Calculated properties

thortveitite-type Sc2Ge2O7 (C2/m), Cr substituting for Ge, 1 in 6 / HSE06 hybrid DFT / calculated max. energy gap near EF 3.864 eV / calculated gap between the highest occupied and lowest unoccupied levels 3.864 eV / net μ_spin per cell 2 Bohr magnetons / maximum spin magnetic moment on a single atom 1.668 Bohr magnetons
Ba3Zr2TiO9 (P-3m1), Gd substituting for Ba (site 2 of 2), 1 in 9 / HSE06 hybrid DFT / calculated max. energy gap near EF 4.186 eV / calculated gap between the highest occupied and lowest unoccupied levels 0.000 eV
Li2TaO3 (Fddd), Cd substituting for Li (site 1 of 2), 6.25% Cd / r2SCAN meta-GGA / calculated max. energy gap near EF 0.721 eV
Mo4SSe5Te2 (P3m1), neutral Te vacancy (site 2 of 2), 36-atom cell / HSEsol / calculated max. energy gap near EF 0.231 eV / calculated gap between the highest occupied and lowest unoccupied levels 0.231 eV
Ga5Al3Se4S4 (P3m1) / r2SCAN+D3(BJ) / calculated max. energy gap near EF 1.224 eV / calculated gap between the highest occupied and lowest unoccupied levels 1.224 eV
gallium niobate (#82), point defect Ge_{Ga}, substitution level 1/4 / DD-RSH-CAM / calculated max. energy gap near EF 5.647 eV / calculated gap between the highest occupied and lowest unoccupied levels 3.210 eV / net μ_spin per cell 1 Bohr magnetons / maximum spin magnetic moment on a single atom 0.304 Bohr magnetons
MgCu₂SiS₄ (#31), point defect Ge_{Si}, substitution level 1/4 / r2SCAN meta-GGA / calculated max. energy gap near EF 1.756 eV / calculated gap between the highest occupied and lowest unoccupied levels 1.756 eV; vs measured: undoped MgCu2SiS4 (Pmn21): band gap 3.2 eV (powder, UV/Vis/NIR diffuse reflectance)
Y₂ScInN₄ (#25) / MS1 / calculated max. energy gap near EF 0.939 eV / calculated gap between the highest occupied and lowest unoccupied levels 0.939 eV
Ba₅Sb₄ (#14), point defect Pb_{Sb} (7-fold site), substitution level 1/16 / HSE06 hybrid DFT / calculated max. energy gap near EF 0.605 eV / calculated gap between the highest occupied and lowest unoccupied levels 0.605 eV / net μ_spin per cell 1 Bohr magnetons
WMoSeTe3 (P3m1) / HSE06 hybrid DFT / calculated max. energy gap near EF 0.737 eV / calculated gap between the highest occupied and lowest unoccupied levels 0.737 eV
ScAlTiO5 (Cmc21), P substituting for O (site 1 of 5), 1 in 30 / HSE06 hybrid DFT / calculated max. energy gap near EF 2.104 eV / calculated gap between the highest occupied and lowest unoccupied levels 2.104 eV / net μ_spin per cell 1 Bohr magnetons / maximum spin magnetic moment on a single atom 0.559 Bohr magnetons
ZrSn₃SSe₇ (#1) / HISS / calculated max. energy gap near EF 0.382 eV / calculated gap between the highest occupied and lowest unoccupied levels 0.382 eV
Sc₂CrSbO₈ (#65) / r2SCAN meta-GGA (remark: doubtful) / calculated max. energy gap near EF 0.484 eV / calculated gap between the highest occupied and lowest unoccupied levels 0.484 eV
KBaCoH₆ (#216) / HSE06 hybrid DFT / calculated max. energy gap near EF 4.293 eV / calculated gap between the highest occupied and lowest unoccupied levels 4.293 eV
WMoS2Se2 (Pmn21), Nb substituting for W, 1 in 4 / DFT (PBEsol) / calculated max. energy gap near EF 0.521 eV / calculated gap between the highest occupied and lowest unoccupied levels 0.000 eV; vs measured: WMoS2Se2 (alloy, P63/mmc): optical gap 1.74 eV (nanostructure, UV-Vis absorbance)
stannite-type Cu₂ZnSiTe₄ / HSE06 hybrid DFT / calculated max. energy gap near EF 1.133 eV / calculated gap between the highest occupied and lowest unoccupied levels 1.133 eV; vs measured: band gap 1.47 eV (stannite, 300 K, direct)
MgZn₇S₄Se₄ (#1), neutral point defect Va_{Zn} (site 4 of 7), 32 atoms per supercell / DFT-LDA (remark: doubtful: the moment doesn't fit the electron count, so bands are partly filled on this k-mesh) / calculated max. energy gap near EF 1.390 eV / calculated gap between the highest occupied and lowest unoccupied levels 0.000 eV
MgInAlSe₄ (#82) / HSE06 hybrid DFT / calculated max. energy gap near EF 2.843 eV / calculated gap between the highest occupied and lowest unoccupied levels 2.843 eV
hafnium orthosilicate (#141) / DFT-LDA / calculated max. energy gap near EF 5.249 eV / calculated gap between the highest occupied and lowest unoccupied levels 5.249 eV; vs measured: HfSiO4 (amorphous): band gap 6.0 eV
WSi2O6 (C2/c), Fe substituting for W, 1 in 4 / B1WC (remark: doubtful: a hybrid seldom loses a moment, so this one has probably kept a false state from its start) / calculated max. energy gap near EF 0.806 eV / calculated gap between the highest occupied and lowest unoccupied levels 0.806 eV / net μ_spin per cell 0.001 Bohr magnetons / maximum spin magnetic moment on a single atom 0.045 Bohr magnetons
Ba5SnS6 (C2/m) / DFT (PBEsol) / calculated max. energy gap near EF 1.696 eV / calculated gap between the highest occupied and lowest unoccupied levels 1.696 eV
Ba2TeS4 (P21/m), P substituting for S (site 1 of 3), 1 in 16 / DFT-LDA / calculated max. energy gap near EF 0.637 eV / calculated gap between the highest occupied and lowest unoccupied levels 0.000 eV
β-zinc molybdate / vdW-DF-cx / calculated max. energy gap near EF 2.349 eV / calculated gap between the highest occupied and lowest unoccupied levels 2.349 eV; vs measured: band gap 3.22 eV (wolframite)
Cs5CuAs2 (R-3m) / DD-RSH-CAM (remark: doubtful: the step to a band edge, which was taken from another method's bands, may not hold here) / calculated max. energy gap near EF 1.602 eV / calculated gap between the highest occupied and lowest unoccupied levels 1.602 eV